Calculated properties

At the HSE06@PBE level, MgHgS2 [R3m, No. 160] shows a computed band gap of 1.7 eV.
At the GGA-PBEsol level, In on the Zn site (InZn) in smithsonite (ZnCO3) [R-3c, No. 167] (1/8 substitution) shows a lattice constant a of 4.703 Å, a lattice constant c of 15.21 Å, a mean distance from the doped site to its 6 nearest neighbours of 2.294 Å and a change in volume per atom of 3.936 %.
According to GGA-PBEsol, the (100) SrCu2O3 surface [Cmmm, No. 65] (t_film = 7.8 Å) has an electron affinity of 4.2 eV.
At the r²SCAN level, In2AlP2Sb [P-3m1, No. 164] shows a lattice constant a of 3.820 Å and a lattice constant c of 10.20 Å.
According to GGA-PBEsol, the (010) Ta2AsP surface [Imm2, No. 44] (t_film = 8.6 Å) has a density of states within about 0.2 eV of the Fermi level of 0.660 states/eV per atom.
At the r²SCAN level, Hg substituting for Ag (9-fold site) in RbAg4In6 [P-6m2] (12.5% Hg) shows a density of states within about 0.4 eV of the Fermi level of 0.321 states/eV per atom.
According to rev-vdW-DF2, 1T-PtS2 has a computed smallest direct gap of 0.659 eV.
According to GGA-PBE, the (110) BaSi2 surface [I41/amd, No. 141] (t_film = 5.0 Å) has a surface energy of 0.5 J/m².
According to r²SCAN, Ta on the W site (TaW) (site 1 of 2) in W3MoSi8 [Cmmm, No. 65] (1/9 substitution) has a lattice constant a of 4.547 Å, a lattice constant b of 7.834 Å, a lattice constant c of 9.096 Å, a mean distance from the doped site to its 10 nearest neighbours of 2.628 Å and a change in volume per atom of 0.625 %.
According to HSE06@PBE, a two-dimensional structure of In3GaSe4 [Cm, No. 8] (2 ML) has a computed smallest direct gap of 1.747 eV.
At the GGA-PBEsol level, a neutral Zr-on-Hf antisite defect (ZrHf) in Zr2HfSiO8 [Cmmm, No. 65] (48-atom supercell, elemental reference states) (remark: doubtful: it includes the strain energy of another functional's geometry) shows a formation energy of 0.3 eV.
At the GGA-PBEsol level, a neutral O vacancy (VO) in Bi2O2Se [I4/mmm, No. 139] (25-atom supercell, elemental reference states) shows a formation energy of 3.3 eV.
Measurements on In2O3 (Ia-3) find an ionisation energy of 8.15 eV. According to GGA-PBE, the (0001) corundum-type In2O3 surface (t_film = 9.8 Å) has an ionization energy of 6.4 eV.
According to GGA-PBEsol, the (11-20) CoAg surface [P-6m2, No. 187] (t_film = 4.0 Å) has a density of states within about 0.2 eV of the Fermi level of 1.006 states/eV per atom, a spin polarisation near the Fermi level of -63.86 % and a largest spin moment on one atom of 1.908 μB.
According to PBE+D3(BJ), Ge on the Ga site (GeGa) in InGaSe2 [P-6m2, No. 187] (doped with 12.5% germanium) (remark: doubtful: the moment doesn't fit the electron count, so bands are partly filled on this k-mesh) has a computed gap between filled and empty levels of 0.000 eV.
According to rev-vdW-DF2, Bi substituting for Te in 1T-TiTe2 [P-3m1] (under -1.6% of biaxial strain in the (0001) plane, 25% Bi) has a density of states within about 0.4 eV of the Fermi level of 0.568 states/eV per atom.
At the DFT-LDA level, a neutral Si vacancy (Vac_Si) (site 2 of 3) in V2Si3C5 [P3m1, No. 156] (cell size N_atoms = 40) shows a density of states within about 0.4 eV of the Fermi level of 0.447 states/eV per atom.
Measurements on bulk PtAl (P213) find a band gap of 0 eV (a metal, no gap). According to GGA-PBE, the (001) B20 PtAl surface (t_film = 4.9 Å) has a computed band gap of 0.0 eV.
At the r²SCAN level, the (010) ZrS2 surface [P21/c, No. 14] (t_film = 12.7 Å) shows an electron affinity of 3.2 eV.
According to GGA-PBEsol, TiSiC2 [P63mc, No. 186] has a lowest optical phonon at the zone centre (negative if imaginary) of 103.1 cm⁻¹.
At the GGA-PBEsol level, the (110) TiFeSb surface [F-43m, No. 216] (t_film = 10.4 Å) shows a surface energy of 1.7 J/m².
According to GGA-PBEsol, TiBrCl [P4/nmm, No. 129] has a hole mass (harmonic mean over directions) of 2.174 m_e and a largest spin moment on one atom of 1.626 μB.
According to GGA-PBEsol, the (110) surface of L10 CoNi [P4/mmm] (5.1 Å film) has a magnetic moment of 1.2 μB per atom.
According to PBE+U, Mn2TeSe [R-3m, No. 166] has a largest spin moment on one atom of 4.433 μB.
According to PBE+D3(BJ), In5GaAl4P10 [Pm] has a hole mass (harmonic mean over directions) of 0.267 m_e.
According to GGA-PBEsol, the (100) surface of AgCuIn4 [I422] (6.8 Å film) has a work function of 4.2 eV.
At the GGA-PBE level, WSiC2 [R3m, No. 160] shows a lattice constant a of 3.109 Å, a lattice constant c of 16.86 Å, a density of 8.329 g/cm³, a mean distance to the nearest neighbour of 1.939 Å and a shortest distance between two atoms of 1.878 Å.
According to GGA-PBEsol, a neutral Ga vacancy (site 2 of 2) in InGaAl2N4 [Cm] (32-atom cell, from the pure elements) has a formation energy of 7.5 eV.
At the GGA-PBEsol level, the (001) surface of wolframite InTaO4 [P2/c] (10.3 Å film) shows an ionization energy of 6.8 eV.
At the PET-MAD-S 1.6 (machine-learned potential) level, the (100) GeSc2Te4 surface [I-4m2, No. 119] (t_film = 8.9 Å) shows a surface energy of 0.3 J/m².
At the r²SCAN level, C substituting for N in rock-salt HfN [Fm-3m] (1 in 16) (remark: doubtful: it includes the strain energy of another functional's geometry) shows a substitution energy of 1.1 eV.
According to DFT-LDA, a neutral Au vacancy (VAu) in Mg6AuAg [P4/mmm, No. 123] (cell size N_atoms = 32) has a density of states within about 0.4 eV of the Fermi level of 0.338 states/eV per atom.